Computed values

According to an optimally tuned hybrid with spin-orbit coupling, double perovskite WMgSr2O6 (space group I4/m) has a calculated band gap of 5.19 eV. When it is measured, the optical gap is 3.6 eV (at room temperature, from the onset of optical absorption).
At the r2SCAN+U level, Sr3HgV12O32 (space group C2/m) shows a shear modulus of 19 GPa and a Young's modulus of 51 GPa.
At the hybrid DFT (HSE06) level, hexagonal InLuO3 (space group P63cm) shows a calculated least direct gap of 3.60 eV, a calculated band gap with spin-orbit coupling of 3.36 eV, a density of 8.27 g/cm³ and an energy above competing phases of 25 meV/atom. Experimentally, it has a density of 8.3 g/cm³.
At the a hydrogen-like model (on r2SCAN's band mass) level, Zn on In's site in In4AsP3 (space group Amm2) (remark: a hydrogen-like estimate) shows a defect's acceptor level, above the valence-band top of 0.02 eV and a defect's deepest level, from the nearer band edge of 0.02 eV.